At the LDA level, orthorhombic NiRu₃ (#47) (+2% biaxial strain in the (001) plane, other dimensions held) shows a density of states N(E) averaged over approximately EF ± 0.2 eV of 1.252 states/eV per atom and a mean Fermi velocity ⟨vF⟩ of 3.681 10⁵ m/s.
According to LDA, TaWCSi (R3m) (-1% biaxial strain in the (0001) plane) has a density of states N(E) averaged over approximately EF ± 0.2 eV of 0.730 states/eV per atom and a mean Fermi velocity ⟨vF⟩ of 4.155 10⁵ m/s.
At the LDA level, Cu2Sb-type manganese aluminum germanide shows a density of states N(E) averaged over approximately EF ± 0.2 eV of 0.647 states/eV per atom, a DOS spin polarization near EF of -62.09 % and a max. atomic spin moment ms of 1.635 μB. Experimentally, MnAlGe (P4/nmm) has an ordered moment of 1.4 μB (powder, for Mn, neutron diffraction).
According to r2SCAN, hcp nickel (#194) has a density of states N(E) averaged over approximately EF ± 0.2 eV of 1.918 states/eV per atom, a DOS spin polarization near EF of -85.71 % and a max. atomic spin moment ms of 0.797 μB. As measured, Ni (Fm-3m) has an ordered moment of 0.6 μB (for Ni, reduced to saturation at 0 K).
According to PBEsol, rhombohedral ordered Sn₀.₂₅Ge₀.₇₅ (#160) (-2% uniaxial strain along [0001]) has a density of states N(E) averaged over approximately EF ± 0.2 eV of 0.067 states/eV per atom, an E_strained − E_unstrained of 3.693 meV/atom and a stress along the uniaxial loading direction (positive for tension) of -2.226 GPa.
At the rSCAN level, hexagonal molybdenum phosphide (#187) shows a density of states N(E) averaged over approximately EF ± 0.2 eV of 0.381 states/eV per atom and a mean Fermi velocity ⟨vF⟩ of 6.284 10⁵ m/s.
At the PBE level, trigonal TiSi₂C₂Sn (#156) shows a density of states N(E) averaged over approximately EF ± 0.2 eV of 0.451 states/eV per atom and a max. atomic spin moment ms of 0.107 μB.
At the PBE level, rhombohedral Ta₅CN₄ (#166) (at 1.5 GPa) shows a density of states N(E) averaged over approximately EF ± 0.2 eV of 0.372 states/eV per atom.